Calculated properties

## ScHfP2 (I41/amd)
r2SCAN results
volume per atom: 18.2 Å^3/atom

## KNa3Cu2P2 (Pm)
r2SCAN results
volume per atom: 21.2 Å^3/atom

## Ca3Au4Al4 (I-43m)
r2SCAN results
volume per atom: 22.0 Å^3/atom

## aluminum nitride (P42/mnm)
r2SCAN results
volume per atom: 10.8 Å^3/atom
measured: AlN (P63mc): volume = 10.43 Å³/atom (diffraction)

## V2CrPt8 (C2/m)
r2SCAN results
volume per atom: 14.8 Å^3/atom

## K5InBr6 (C2/m)
r²SCAN+rVV10 results
volume per atom: 35.1 Å^3/atom

## Zr2TiV (Fm-3m)
r2SCAN results
volume per atom: 20.1 Å^3/atom

## LaCo2SiC (Cmcm)
r2SCAN results
volume per atom: 14.2 Å^3/atom

## ZnHf6N3 (P21/m)
r2SCAN results
volume per atom: 15.2 Å^3/atom

## BaAg2S2 (Pnma)
r2SCAN results
volume per atom: 23.5 Å^3/atom
measured: BaAg2S2 (P-3m1): volume = 23.97 Å³/atom (diffraction)

## U2H2IBr3 (P3m1)
r²SCAN+rVV10 results
volume per atom: 25.1 Å^3/atom

## YH2Br (P-3m1)
r²SCAN+rVV10 results
volume per atom: 15.6 Å^3/atom